DFT results

According to optB88-vdW, γ-Sn3N4 has a V/N of 13.6 Å³ per atom.
According to PBEsol, H1 K1 O1 (space group #14) has a formation energy per atom of -1.39 eV atom⁻¹. As measured, H1 K1 O1 (P21/m) has a formation enthalpy of -1.467 eV/atom (298 K).
According to revPBE, Hf5 Sn3 (space group #193) has a V/N of 22.5 Å³ per atom. In experiments on Hf5 Sn3 (P63/mcm), the volume is 21.79 Å³/atom (diffraction).
According to MS2, α-Na2IrO3 has a formation energy per atom of -1.23 eV atom⁻¹.